Calculated properties

Task: estimate the HSE06@PBE result for ordered Al0.5Ga0.5P0.75As0.25 in Pm (+1.6% axial strain along [100] at fixed cross-section).
Answer: theoretical band gap 1.85 eV

Task: estimate the PBE0 result for ZnSnSeTe in P-6m2.
Answer: theoretical band gap 1.33 eV

Task: estimate the HSE06@PBE result for ordered K0.5Li0.5NbO3 in R32 (at p = 8 GPa).
Answer: theoretical band gap 3.95 eV

Q: What does WC give for YCd intermetallic in Pm-3m (with the lattice vectors of YZn)?
A: The theoretical band gap is 0.00 eV.

Task: estimate the PBEsol result for the titanium nickel silicide TiNiSi4 in R-3m (+1% axial strain in the [11-20] direction).
Answer: theoretical band gap 0.00 eV

Task: estimate the PBEsol result for the tungsten molybdenum nitride WMoN in Imma ([100], [001] shear strain component = +1.5%).
Answer: theoretical band gap 0.00 eV

Q: What does PBE+D3(BJ) give for ordered In0.75Ga0.25Te0.5Se0.5 in P3m1 (biaxially strained by -2.4% in the (0001) plane)?
A: The theoretical band gap is 0.22 eV.

Q: What does PBE give for CaB2SnO6 in R-3 (biaxially strained by -1.5% in the (10-10) plane)?
A: The theoretical band gap is 3.79 eV.

Task: estimate the PBE+D3(BJ) result for CuPt-ordered In0.5Ga0.5Sb (biaxially strained by -0.8% in the (0001) plane).
Answer: theoretical band gap 0.00 eV
As measured, unstrained In0.5Ga0.5Sb (alloy, F-43m) has a band gap of 0.34 eV.

Task: estimate the PBEsol result for PdSn4 intermetallic in Ccce (-0.5% axial strain in the [001] direction).
Answer: theoretical band gap 0.00 eV

Task: estimate the PBE+D3(BJ) result for ordered In0.75Ga0.25Se in P3m1 (biaxially strained by +1% in the (0001) plane).
Answer: theoretical band gap 0.15 eV

Task: estimate the SCAN result for rocksalt lanthanum monoselenide.
Answer: theoretical band gap 0.00 eV
In the lab, LaSe (Fm-3m) shows a band gap of 0 eV (NaCl type, a metal, no gap).

Task: estimate the PBE0@PBE result for SrSnO2 in R3m.
Answer: theoretical band gap 3.36 eV

Task: estimate the PBEsol result for YScSi2O7 in C2 ((100) plane strained biaxially by +1.6%, remaining dimensions unchanged).
Answer: theoretical band gap 4.55 eV

Q: What does GW (G₀W₀@PBE) give for lithium tetrabromogallate (LiGaBr4) in Cmmm (with the lattice vectors of LiAlBr4)?
A: The theoretical band gap is 2.93 eV.

Q: What does PBE+D3(BJ) give for ordered W0.5Mo0.5S1.5Se0.5 in P3m1 (biaxially strained by +1% in the (0001) plane)?
A: The theoretical band gap is 0.57 eV.

Q: What does optB88-vdW give for MoReS2Se2 in P-6m2?
A: The theoretical band gap is 0.00 eV.

Task: estimate the r²SCAN result for V6SiAs in Pm-3 (-1.5% axial strain along [001] at fixed cross-section).
Answer: theoretical band gap 0.00 eV

Q: What does PBE+D3 give for rhombohedral Sb in R-3m (at 6 GPa)?
A: The theoretical band gap is 0.00 eV.
In experiments on Sb (amorphous) at ambient pressure, the band gap is 0.1 eV.

Q: What does PBEsol give for BiPS4 in Cmcm?
A: The theoretical band gap is 1.01 eV.

Q: What does HSE03 give for a sheet of WMoO6 (+2.4% biaxial strain in its plane)?
A: The theoretical band gap is 0.78 eV.

Q: What does HSE06@PBE give for antimony sulfoiodide (SbSI) in P2_1/m?
A: The theoretical band gap is 2.01 eV.
In the lab, SbSI (Pnma) shows a band gap of 1.88 eV.

Task: estimate the revPBE result for the potassium scandium hafnium oxide KScHf2O6 in Amm2.
Answer: theoretical band gap 3.41 eV

Task: estimate the LAK result for PbHgSSe in P3m1.
Answer: theoretical band gap 0.80 eV